formula; symmetry; case; theory; remark; result; experiment
ordered GaP0.75As0.25; P-4m2; Pb substituting for Ga (PbGa) (next to 4 P), 1 in 16; LDA; -; "lattice constant a 3.889 Å; lattice constant c 10.98 Å; mean distance from the doped site to its 4 nearest neighbours 2.634 Å; change in volume per atom 2.732 %"; -
L12 Pd3Au; Pm-3m; -; r²SCAN+rVV10; doubtful; density of states within about 0.4 eV of the Fermi level 1.085 states/eV per atom; -
Li2CuO2; Immm; -; WC; doubtful: it includes the strain energy of another functional's geometry; formation energy -1.4 eV per atom; formation enthalpy = -778.2 kJ/mol (powder, 298 K, oxide melt drop solution calorimetry)
RbBH4; -; (001) film, about 10 Å thick (on the ordered crystal's own axes); r2SCAN; -; electron affinity 0.5 eV; -
Hg2SeTe; R3m; Cu substituting for Hg (next to 1 Se and 3 Te), 1 in 14; r2SCAN; -; calculated gap between filled and empty levels 0.000 eV; -
MnPSe3; R-3; sheet, 2 layers; rev-vdW-DF2; not the ground state; "density of states within about 0.2 eV of the Fermi level 0.418 states/eV per atom; spin polarisation near the Fermi level 51.09 %; largest spin moment on one atom 4.026 μB"; -
ordered Al0.25Ga0.75H3; R-3m; -; PBEsol; -; "longitudinal speed of sound in a polycrystal 5.793 km/s; transverse speed of sound in a polycrystal 3.706 km/s; elastic Debye temperature 529.1 K"; -
TaWSe4; P-6m2; neutral Ta vacancy, 24-atom cell, from the pure elements; PBE+D3(BJ); -; formation energy 4.0 eV; -
3C-SiC; F-43m; N substituting for C (NC), 1 in 16; PBEsol+D3; doubtful: it includes the strain energy of another functional's geometry; substitution energy -0.8 eV; -
ordered SnS1.5Te0.5; Ima2; Cl substituting for S (ClS) (site 1 of 2), 1 in 12; PBE+D3; doubtful: it includes the strain energy of another functional's geometry; substitution energy -0.8 eV; -
monoclinic ZrO2(001); -; 5.3 Å film; PBE; -; electron affinity 3.1 eV; ZrO2 (phase not stated): electron affinity = 2.5 eV
GaAlNP(11-20); P3m1; 3.5 Å film; r2SCAN; -; surface energy 0.4 J/m²; -
CuAl2-type Fe2B; -; Mn substituting for Fe (MnFe), 1 in 16; r2SCAN; -; "lattice constant a 5.102 Å; lattice constant c 4.240 Å; mean distance from the doped site to its 15 nearest neighbours 2.512 Å; change in volume per atom 0.559 %"; -
V2CN(110); P4/mmm; 6.2 Å film; LDA; -; work function 4.4 eV; -
ordered In0.6Al0.4P; Imm2; neutral Al vacancy (VAl), 30-atom cell; PBE; doubtful; "net spin moment of the cell 0.480 μB; largest spin moment on one atom 0.168 μB"; -
WMo2S6; Cm; two-dimensional structure, 2 layers; HSE06; -; calculated smallest direct gap 1.706 eV; -
InSbTe3; -; neutral Te vacancy (VTe) (next to 3 In and 3 Sb) in a sheet, 20-atom cell, from the pure elements; r2SCAN; doubtful: it includes the strain energy of another functional's geometry; formation energy 1.6 eV; -
paraelectric SbSI; -; Se substituting for I (SeI), 1 in 8; rev-vdW-DF2; -; substitution energy 1.7 eV; -
Ga2Al2SnO8; C2/m; neutral Al vacancy (VAl), 39-atom cell; PBEsol; -; "net spin moment of the cell 3 μB; largest spin moment on one atom 0.468 μB"; -
hexagonal Li3P(10-10); -; 10.9 Å film; PBEsol; -; electron affinity 3.4 eV; -
GaAlS3; C2/m; (100) surface, 22.7 Å film; r2SCAN; doubtful: it includes the strain energy of another functional's geometry; surface energy 0.1 J/m²; -
Cd2SnO4; Pbam; (010) surface, 5.0 Å film; PBEsol; -; ionization potential 5.7 eV; -
Ti2MoSi6; C222; vanadium substituting for Mo, 1 in 4; PBEsol; -; substitution energy 0.1 eV; -
P; -; two-dimensional structure; PBEsol; -; ionization potential 6.2 eV; -
ordered In0.5Ga0.5Se0.5Te0.5; P3m1; two-dimensional structure, 2 layers; r²SCAN+D3(BJ); -; calculated smallest direct gap 1.594 eV; -
ordered In0.5Al0.5As0.5Sb0.5; P3m1; neutral Sb on the Al site (SbAl), 36-atom cell; PBEsol; -; density of states within about 0.4 eV of the Fermi level 0.076 states/eV per atom; -
monoclinic In2Ge2O7(110); -; 10.6 Å film; PBE; -; surface energy 0.7 J/m²; -
α-NaFeO2-type SrHfN2(11-20); R-3m; 9.9 Å film; HSE06@PBE; -; ionization potential 3.3 eV; -
L12 AlFe3; Pm-3m; (111) surface, 6.2 Å film; r²SCAN+rVV10; -; work function 4.9 eV; -
ordered AlP0.75Sb0.25; Pmm2; -; PBE; doubtful; static dielectric constant 11; -
ordered Ga0.8Al0.2As0.1P0.3Sb0.6; P1; -; PBE; -; "density 4.770 g/cm³; mean distance to the nearest neighbour 2.518 Å; lattice constant a 7.268 Å; lattice constant b 8.422 Å; lattice constant c 9.405 Å; mean distance from As to its 4 nearest neighbours 2.525 Å"; -
ordered Ti2TaMo0.5W0.5Si4; Amm2; -; LDA; doubtful: it includes the strain energy of another functional's geometry; formation energy -0.4 eV per atom; -